Calculated properties

Task: estimate the PET-OMAD-S (machine-learned potential) result for Cu at the Ga position in V6GaSi (space group Pm-3) (sublattice concentration 1/4).
Answer: substitution energy E_sub 1.08 eV

Q: What does GGA-PBEsol give for Sb at the Pb position (site 2 of 2) in ordered PbGe2.5Si2.5 (space group P3m1) (sublattice concentration 1/6)?
A: The density of states N(E) averaged over approximately E_F ± 0.4 eV is 0.167 states/eV per atom.

Q: What does PBE+D3(BJ) give for Fe at the Mo position in ordered W0.5Mo0.5S2 (space group P-6m2) (sublattice concentration 1/4)?
A: The total spin moment per cell is 2.003 Bohr magnetons and the maximum local spin moment is 1.763 Bohr magnetons.

Task: estimate the LDA (VWN) result for Hg2In (space group I4/mmm).
Answer: density of states N(E) averaged over approximately E_F ± 0.2 eV 0.346 states/eV per atom and Fermi-surface average of v_F 12.89 10⁵ m/s

Q: What does optB88-vdW give for a sheet of WMoTeSe3?
A: The mixing enthalpy ΔH_mix with respect to WMoTe4 and WMoSe4 in the same 2D structure is -24.05 meV/atom.

Task: estimate the GGA-PBEsol result for B4P3N (space group P-43m).
Answer: heat of formation -0.34 eV/atom

Task: estimate the r²SCAN result for the (0 0 1) surface of Ta2TiC3 (space group Immm) (thickness t = 9.3 Å).
Answer: surface energy 3.85 J/m2

Q: What does GGA-PBEsol give for a neutral Si vacancy (site 1 of 2) in NbTi3Si4 (space group Pmmm) (+1% biaxial strain in the (001) plane of the ordered structure, 32-atom supercell)?
A: The density of states N(E) averaged over approximately E_F ± 0.4 eV is 0.675 states/eV per atom.

Task: estimate the PBE+D3(BJ) result for a sheet of Zn2NCl (space group P3m1) (4 layers).
Answer: cleavage energy E_cl 0.40 J/m2

Q: What does WC give for Al at the Cd position in wurtzite cadmium telluride (space group P63mc) (12.5% Al doping)?
A: The theoretical largest E_g near the Fermi energy is 0.580 eV and the theoretical occupied-unoccupied gap is 0.000 eV.
When CdTe (P63mc) is measured, the band gap is 1.47 eV (film, UV-Vis absorption).

Task: estimate the GGA-PBE result for a neutral Ga vacancy (site 2 of 3) in Ga3AlAs4 (space group P3m1) (32-atom cell, from the pure elements) (remark: doubtful).
Answer: energy of formation 3.10 eV

Q: What does GGA-PBE give for a neutral Sr vacancy in tetragonal strontium titanate (space group I4/mcm) (supercell size: 30 atoms) (remark: doubtful: the moment doesn't fit the electron count, so bands are partly filled on this k-mesh)?
A: The total spin moment per cell is 0.722 Bohr magnetons and the maximum local spin moment is 0.061 Bohr magnetons.

Task: estimate the optB88-vdW result for the (1 1 0) surface of cubic potassium antimonide (thickness t = 8.7 Å).
Answer: ionization energy 2.21 eV
When K3Sb (phase not stated) is measured, the ionisation energy is 2.6 eV (film, photoelectric threshold energy, photoemission threshold).

Q: What does SCAN give for a (010) slab of titanium monosilicide (~8 Å thick)?
A: The density of states N(E) averaged over approximately E_F ± 0.2 eV is 0.745 states/eV per atom.

Task: estimate the GGA-PBEsol result for iron monoaluminide (space group Pm-3m).
Answer: unit-cell parameter a 2.846 angstrom, ρ_calc 5.966 g/cm3, average nearest-neighbor distance ⟨d_NN⟩ 2.465 angstrom and separation of the closest pair of atoms 2.465 angstrom
Experiment gives it a = 2.908 Å (CsCl type, powder diffraction) and a density of 5.56 g/cm³.

Q: What does RPBE give for the (010) surface of HfTiSi2 (space group Pmc21) (10.2 Å film)?
A: The density of states N(E) averaged over approximately E_F ± 0.2 eV is 0.681 states/eV per atom.